Benchmark for NaErO2 (C2/c)

Volume
- calculated, r²SCAN: 13.12 Å³/atom
- calculated, GGA-PBE: 13.56 Å³/atom
- measured: 13.45 Å³/atom (diffraction)
- measured: 13.46 Å³/atom (diffraction)